Computed values

CuAl5 in P-3m1; r2SCAN meta-GGA; ρ 3.635 g/cc; ⟨d_NN⟩ 2.693 angstrom; lattice parameter a 2.809 angstrom; cell length c 13.27 angstrom; mean Cu-site bond distance (CN = 12) 2.693 angstrom
kesterite Ag2ZnSiS4; r2SCAN+D3(BJ)-ATM; electron effective mass m* 0.22 m_0
HgIn2SeTe3 in P1, no. 1; HSE06 hybrid DFT; lowest optical-branch frequency at the BZ center (negative for an imaginary mode) 38.60 cm-1
Hg3S2Se in Cmc2_1, no. 36, on the lattice of Cd3S2Se; HSEsol; calculated band gap 0.22 eV
K3AgZn2Se4 in Cm, no. 8; RS-DDH; calculated minimum direct band gap 2.720 eV
Mg3ZrPt4 in Im-3m, no. 229; PET-OMat-S (machine-learned potential) (remark: without LO-TO splitting); highest phonon wavenumber at q = 0 (without LO–TO splitting) 282 cm-1
orthorhombic silicon disulfide; PBEsol+D3(BJ) (remark: doubtful: it relaxed to a cell whose proportions differ from the given one's by over 8%); lowest optical-branch frequency at the BZ center (negative for an imaginary mode) 89.57 cm-1
RbAu2AsSe4 in I222, at 1.5 GPa; r2SCAN meta-GGA; calculated band gap 0.55 eV
PdSe2Br6 in P-1, no. 2, at 1 GPa; GW (G0W0 from r2SCAN); calculated band gap 2.14 eV
NaAgIn2S2Te2 in C2, no. 5; HSE06 hybrid DFT; bulk modulus B 33 GPa
ordered ZnS0.5Te0.5 in P3m1, no. 156, -1.2% biaxial strain in the (11-20) plane; HSE06 hybrid DFT; calculated band gap 1.17 eV [lab value: unstrained ZnS0.5Te0.5 (alloy): band gap 2.36 eV]
Ga4AlP3NSb in Cm, no. 8; HSE06 hybrid DFT; calculated band gap 0.00 eV
ZrPt2Ge3 in Pm; MS-PBEl (remark: doubtful: it includes the strain energy of another functional's geometry); ΔH_f -0.45 eV per atom
Sc2SbBi in P6_3/mmc, no. 194, at 1.5 GPa; vdW-DF-cx; lowest optical-branch frequency at the BZ center (negative for an imaginary mode) 59.39 cm-1
Mg3ZnO4 in C2/m; DFT (PBEsol); ΔH_f -2.43 eV per atom
beta-rubidium silanide; r2SCAN meta-GGA; electron effective mass m* 0.70 m_0
ordered In0.25Al0.75N in P3m1, no. 156; DFT (PBEsol); lowest optical-branch frequency at the BZ center (negative for an imaginary mode) 93.95 cm-1; isotropic average of the lattice thermal conductivity tensor at 300 K 89.21 W m⁻¹ K⁻¹; lattice thermal conductivity perpendicular to the c axis at 300 K 114.3 W m⁻¹ K⁻¹; κ_ph ∥ c at 300 K 38.94 W m⁻¹ K⁻¹; Tr(κ_L)/3 at 300 K with zero isotopic mass variance 89.70 W m⁻¹ K⁻¹
NaO2Cl in C2/c, no. 15, +0.5% uniaxial strain along [001]; r2SCAN+D3(BJ); calculated minimum direct band gap 2.916 eV
Hf2RhGa in P4/mmm, no. 123; PET-OMAD-S (machine-learned potential); elastic stiffness constant C11 161.1 GPa; elastic stiffness constant C12 161.9 GPa; elastic stiffness constant C13 115.6 GPa; elastic stiffness constant C33 182.1 GPa; elastic stiffness constant C44 37.44 GPa
Mg2HgZnS4 in P3m1, at 2 GPa; HISS; V/N 21.8 Å³/atom
ZnBeSe2 in I-42d, no. 122, +1.5% shear strain between [110] and [001]; CHGNet 0.3.0 (machine-learned potential); energy difference ΔE with respect to the unstrained lattice 0.312 meV atom⁻¹; shearing stress (τ) 0.351 GPa
ZnSc2SnN4 in I-4, no. 82; r2SCAN meta-GGA; electron effective mass m* 0.52 m_0
ordered Zr0.5Ti1.5N in Imma, no. 74, at 2 GPa; DFT (PBEsol); density of states within about 0.4 eV of the Fermi energy 0.529 states/eV per atom
CaLaAg2 in Fm-3m; HSE06 hybrid DFT (remark: without LO-TO splitting); highest phonon wavenumber at q = 0 (without LO–TO splitting) 166 cm-1
CsRbHOBr in Cm, no. 8; DFT (PBEsol); ρ 3.741 g/cc; ⟨d_NN⟩ 2.104 angstrom; lattice parameter a 13.96 angstrom; cell length b 4.412 angstrom; cell length c 4.556 angstrom; β (conventional cell) 94.36 degrees
TaPt in P4/nmm, no. 129, -1.5% biaxial strain in the (100) plane; HSE06 hybrid DFT (remark: without LO-TO splitting); highest phonon wavenumber at q = 0 (without LO–TO splitting) 192 cm-1
KAsF4 in C2, no. 5; G0W0+BSE; binding energy of the lowest zero-momentum exciton 2.234 eV; lowest bright exciton energy 6.330 eV; 589 nm refractive index with excitonic contributions included 1.507
KLiO in P4/nmm, no. 129; DFT (PBEsol) (remark: without LO-TO splitting); highest phonon wavenumber at q = 0 (without LO–TO splitting) 550 cm-1
InBiS2 in C2/m; DFT (PBEsol); calculated band gap 0.00 eV
HfZrO4 in Pc, -1% biaxial strain in the (001) plane; DSH+SOC; calculated minimum direct band gap 6.933 eV
Nb3ZrS5Te3 in P3m1, no. 156; rVV10; ΔH_f -0.94 eV per atom
α-mercuric sulfide, -4.5% biaxial strain in the (10-10) plane; r2SCAN+D4; V/N 23.3 Å³/atom [lab value: unstrained HgS (P3221): volume 23.55 Å³/atom (diffraction)]